DFT results

Q: What does PET-OMat-S (machine-learned potential) give for Nb5W3C8 (#139) (remark: doubtful: the cell and its end members may not have kept one structure)?
A: The formation energy referenced to the Fm-3m phases of NbC and WC is -1.248 meV/atom.

Task: estimate the rev-vdW-DF2 result for a sheet of C (R-3m) (4 layers) (remark: doubtful).
Answer: work function Φ 4.44 eV
As measured, C (graphene, P63/mmc) has a work function of 4.5 eV (monolayer, UPS).

Q: What does HSE06 give for a nanosheet of As2SeS2 (remark: doubtful: it includes the strain energy of another functional's geometry)?
A: The mixing energy relative to isostructural As2S3 and As2Se3 sheets is 4.915 meV/atom.

Task: estimate the PBE result for Mn3Sn (P63/mmc).
Answer: electronic DOS in a window of about ±0.2 eV centered on the Fermi energy 0.862 states/eV per atom, electron spin polarization in an energy window around E_F -1.47 % and largest local spin magnetic moment μ_spin 1.746 μ_B
Experiment gives it an ordered moment of 2.54 μB (single crystal, for Mn, single-crystal neutron diffraction at 300 K).

Q: What does r2SCAN+rVV10 give for a neutral sulfur-on-gallium antisite defect in a sheet of gallium monosulfide (36-atom cell) (remark: doubtful)?
A: The ionization energy is 6.25 eV.

Task: estimate the PBEsol result for the (100) ordered Si0.5Sn0.5 surface (#44) (6.3 Å film, hydrogen-capped).
Answer: electron affinity 3.35 eV

Q: What does revPBE give for PtCoCu2Al4 (#25)?
A: The electronic DOS in a window of about ±0.4 eV centered on the Fermi energy is 0.358 states/eV per atom.

Q: What does r2SCAN give for Zr4AgCu (C2/m)?
A: The calculated bandgap energy is 0.00 eV.